DFT results

r²SCAN+rVV10+SOC predicts that the Sb_As defect in Cu3AsS2Se2 (space group Fmm2, No. 42) (1 in 4) (remark: doubtful: it includes the strain energy of another functional's geometry) has a substitutional energy of -0.2 eV.

HISS gives sulfur(VI) oxide (SO3) (space group P21/c, No. 14) a calculated maximum gap around the Fermi energy of 8.683 eV and a calculated electronic gap between occupied and empty levels of 8.683 eV.

GGA-PBEsol gives TaRhNiZn (space group I-4m2, No. 119) a K0 of 226 GPa.

r²SCAN predicts that Mg substituting for V in VSe (space group Cmcm) (1 in 16) has a total spin magnetic moment of the cell of 3 Bohr magnetons and a largest local magnetic moment (spin contribution) of 2.540 Bohr magnetons.

r²SCAN+rVV10 gives Sc5Ru4Ga (space group P4/mmm, No. 123) a volume per atom of 17 Å³/atom.

HSE06 predicts that the neutral v_Rb defect in FrRb2Ag3As2 (space group R-3m, No. 166) (32-atom cell, from the pure elements) (remark: doubtful: it includes the strain energy of another functional's geometry) has a formation energy E_f of 2.1 eV.

r²SCAN+SOC predicts that the B_C defect (next to 3 Si and 1 W) in WSi5C6 (space group P2, No. 3) (1 in 12) (remark: doubtful: it includes the strain energy of another functional's geometry) has a substitutional energy of 0.2 eV.

GGA-PBEsol gives the neutral Hf_i defect in Hf4AlC3 (space group P63/mmc, No. 194) (48-atom cell, from the pure elements) a formation energy E_f of 1.1 eV.

HSE06 gives Re substituting for Mn in BaMnRhP2 (space group I-4m2) (1 in 5) a substitutional energy of -1.8 eV.

HSE12s predicts that the (001) surface of silver orthosilicate (Ag4SiO4) (space group P42/n, No. 86) (9.3 Å film) has a calculated Eg of 1.5 eV.

r²SCAN predicts that the (100) surface of GdFeO3-type YVO3 (8.4 Å film) has a calculated Eg of 0.5 eV. Measurements on YVO3 (Pnma) find an optical gap of 1.6 eV (at a low temperature, by spectroscopic ellipsometry, on a single crystal).

HSE06 predicts that the (110) surface of BaHg2 (space group Imma) (8.6 Å film) (remark: doubtful: it includes the strain energy of another functional's geometry) has a surface energy σ of 0.5 J m-2.

HSE06 gives the S_Te defect in BeCu2SnTe4 (space group I-4, No. 82) (1 in 16) a substitutional energy of -0.3 eV.

HSE06 gives the (001) surface of MoNiB2 (space group Pnma, No. 62) (13.4 Å film) a calculated Eg of 0.0 eV.

HSE06 predicts that Rh6NiPt (space group Cmmm, No. 65) (remark: doubtful) has a formation energy from the elements of -0.1 eV atom⁻¹.

r²SCAN predicts that the Ag_Ca defect in pyrochlore calcium pyrotantalate (1 in 8) has a cell parameter a of 10.43 Å, an average bond length at the dopant site (2 nearest neighbors) of 2.108 Å and a change in average atomic volume of -0.104 %.

GGA-PBEsol predicts that the As_Si defect in UOs2Si2 (space group Fmmm, No. 69) (1 in 16) has an average DOS within approximately ±0.4 eV of the Fermi level of 1.233 states/eV per atom, a total spin magnetic moment of the cell of 0.007 Bohr magnetons and a largest local magnetic moment (spin contribution) of 1.451 Bohr magnetons.

HSE06 gives a neutral Sc vacancy in ScBi3S6 (space group P21/m) (40-atom cell) a calculated maximum gap around the Fermi energy of 1.567 eV and a calculated electronic gap between occupied and empty levels of 0.000 eV.

r²SCAN gives Rh2Zn (space group I4/mmm, No. 139) a volume per atom of 14 Å³/atom.

AM05 predicts that the La_Nb defect in wolframite-type indium orthoniobate (1 in 4) (remark: doubtful: it includes the strain energy of another functional's geometry) has a substitutional energy of 4.2 eV.

r²SCAN0 gives Ba8N4BrClI2 (space group P2/m, No. 10) (remark: doubtful: it includes the strain energy of another functional's geometry) an excess enthalpy over a mechanical mixture of R-3m Ba4N2BrI and R-3m Ba4N2ClI of 1.741 meV/atom.

vdW-DF-cx gives LiCrCoIO6 (space group R3) a net spin moment of 0.3 Bohr magnetons per atom.

HSE06 gives the Zn_Cu defect in Pd7Cu2 (space group P-31m, No. 162) (16.7% Zn) an average DOS within approximately ±0.4 eV of the Fermi level of 0.731 states/eV per atom.

SOGGA gives the neutral v_P defect in LiSrP (space group P63/mmc, No. 194) (24-atom cell) (remark: doubtful: the moment doesn't fit the electron count, so bands are partly filled on this k-mesh) a total spin magnetic moment of the cell of 0.775 Bohr magnetons and a largest local magnetic moment (spin contribution) of 0.024 Bohr magnetons.

r²SCAN gives Sr6Ag6Zn15Ga (space group P1) a cell parameter a of 8.546 Å, a b of 8.576 Å and a length of lattice vector c of 9.000 Å.

r²SCAN gives the (100) surface of Mg2MnSe3 (space group Imm2, No. 44) (4.2 Å film) (remark: not the ground state) a VBM depth below vacuum of 5.9 eV.

HISS gives the (001) surface of anticotunnite dimagnesium silicide (16.0 Å film) an average DOS within approximately ±0.2 eV of the Fermi level of 0.086 states/eV per atom.

HSE06 gives Tl4Cr2F2I5Cl (space group C2/m, No. 12) (remark: doubtful) a calculated Eg of 1.6 eV.

GGA-PBEsol predicts that the (110) surface of Sc4RuPd3 (space group P4/mmm) (6.8 Å film) has a calculated Eg of 0.0 eV.

vdW-DF predicts that the (010) surface of MgHgS2 (space group Pmc21, No. 26) (7.0 Å film) has a conduction band minimum below the vacuum level of 4.0 eV.

r²SCAN+SOC gives the (0001) surface of Ca4Pt3 (space group R-3m) (7.9 Å film) a surface energy σ of 0.6 J m-2.

HSE06 gives the (100) surface of SrNbIr (space group P4/nmm, No. 129) (9.1 Å film) an average DOS within approximately ±0.2 eV of the Fermi level of 0.818 states/eV per atom.